hexagonal PbV6Ge (space group P-6m2) by DFT-LDA → average DOS within approximately ±0.2 eV of the Fermi level 1.283 states/eV per atom
monoclinic NiCo2PtB2 (space group Cm), in the unit cell of MnCo2NiB2 by DFT (PBEsol) → average DOS within approximately ±0.2 eV of the Fermi level 0.706 states/eV per atom, spin polarisation of the electronic states near the Fermi level 4.92 %, maximum site-projected spin moment 0.462 Bohr magnetons
monoclinic Sn3S4Se2 (space group C2/m), C2/m chemical order, 44% hetero-pairs by PBE+D3(BJ) → formation enthalpy -0.49 eV/atom
rhombohedral Al3GaO6 (space group R3) by HSE06@PBE → theoretical band-gap energy 6.66 eV [measured: Al3GaO6 (alloy, R-3c): band gap 7.88 eV (film, XPS energy-loss onset)]
monoclinic NaCrO2 (sodium chromite) (space group C2/m) by DFT (PBEsol) → average Cr-site bond length (6 nearest neighbors) 2.003 Å
Cd2Sb2O7 (space group Fd-3m), +3% uniaxial strain along [001] by HSE06@PBE → theoretical lowest direct bandgap 2.106 eV
trigonal Zr3CaBa2O9 (space group P-3m1) by r2SCAN meta-GGA → density ρ 5.572 g/cc, average nearest-neighbor distance ⟨d_NN⟩ 2.254 Å, lattice parameter along the a axis 5.908 Å, c 7.221 Å, average Zr-site bond length (6 nearest neighbors) 2.088 Å
4H-silicon carbide, under 8 GPa pressure by DFT (PBE) → cell volume per atom 10.2 Å³/atom [measured: SiC (R3m) at ambient pressure: volume 10.35 Å³/atom (diffraction)]
Sc2AlP3 (space group P-6m2) by DFT (PBEsol) → theoretical band-gap energy 0.00 eV
HfFeNO (space group R3m) by DFT (PBEsol) → theoretical band-gap energy 0.00 eV
Ge5C3 (space group P3m1) by DFT (PBE) → average DOS within approximately ±0.2 eV of the Fermi level 0.265 states/eV per atom
BiIn3O6 (space group R3) by r2SCANh → theoretical band-gap energy 2.81 eV
monoclinic NiCo3Si8 (space group C2/m), +3% biaxial strain parallel to (100) by DFT (PBEsol) → maximum distance from Co to its first-shell neighbors 2.353 Å, (100) out-of-plane strain -1.860 %
monoclinic Mo3WS4Te4 (space group Pm), -1.5% biaxial strain parallel to (001) by DFT (PBE) (remark: doubtful) → CBM effective mass 0.57 m₀
KTl2Bi (space group Fm-3m) by PW91 → lowest Γ-point phonon frequency excluding acoustic modes (imaginary reported as negative) 54.56 cm⁻¹
orthorhombic InB3Sb4 (space group Pmm2) by PET-OMAD-S (machine-learned potential) → formation enthalpy 0.40 eV/atom
hcp hafnium (space group P63/mmc), uniaxially strained by +1% along [11-20] by r2SCAN meta-GGA → theoretical band-gap energy 0.00 eV [measured: unstrained Hf (hcp, P63/mmc): band gap 0 eV (a metal, no gap)]
monoclinic FeTi4S8 (space group C2/m), under 5 GPa pressure by DFT-LDA → theoretical band-gap energy 0.00 eV
orthorhombic Co2Fe2YGe2 (space group Pnnm) by DFT (PBE) → formation enthalpy -0.36 eV/atom
rhombohedral NaBiS2 (sodium bismuth sulfide) (space group R-3m), -0.8% biaxial strain parallel to (0001) by DFT (PBEsol) → (0001) out-of-plane strain 0.696 %
SnGeS2, sheet, +1.5% uniaxial strain in its plane, at right angles to a shortest lattice vector, other dimensions held by rev-vdW-DF2 → total energy per atom referenced to zero strain 0.352 meV/atom, in-plane uniaxial stress (+ tensile, − compressive) 0.541 N/m
PbAl2ZrO6 (space group Imm2) by DFT (PBE) → formation enthalpy -2.59 eV/atom
LaMnSi2 (space group Cmcm), +1.2% biaxial strain in the (100) plane by DFT (PBE) → magnetic moment 0.48 μB/atom [measured: unstrained LaMnSi2 (Cmcm): saturation moment per atom 0.45 μB (powder, 4.2 K, magnetisation extrapolated to infinite field)]
CsCl-type PdHf by r2SCAN meta-GGA → density ρ 13.15 g/cc, average nearest-neighbor distance ⟨d_NN⟩ 2.859 Å, lattice parameter along the a axis 3.301 Å, average Hf-site bond length (8 nearest neighbors) 2.859 Å
rhombohedral In2Zn2MgO6 (space group R3m) by DFT (PBEsol) → cell volume per atom 12.8 Å³/atom
orthorhombic SnTiPb2O6 (space group Pmm2), uniaxially strained by +1% along [100] by r2SCAN meta-GGA → theoretical lowest direct bandgap 2.683 eV
K2CuAs (space group Cmcm), -2.25% biaxial strain in the (001) plane, other dimensions held by PET-OMAD-S (machine-learned potential) (remark: without LO-TO splitting) → maximum zone-center phonon frequency (no LO-TO splitting) 286 cm⁻¹
monoclinic Sn2ZrGeSi2N8 (space group Pm), uniaxially strained by -1.5% along [001] by DFT (PBE) (remark: doubtful) → harmonic mean of the directional hole effective masses 2.047 m₀
MoS2 (molybdenum disulfide), two-dimensional (2D) nanosheet, in-plane strain: -2.4%, biaxial by HSE06@PBE → theoretical lowest direct bandgap 2.702 eV
rhombohedral InCdScO4 (space group R3m), under 12 GPa pressure by DFT (PBE) → theoretical band-gap energy 1.43 eV
trigonal PdNi2Co (space group P3m1) by MACE-MPA-0 (machine-learned potential) → formation enthalpy 0.09 eV/atom
monoclinic Al3GaY2N6 (space group Cm) by DFT (PBE) → cell volume per atom 13.0 Å³/atom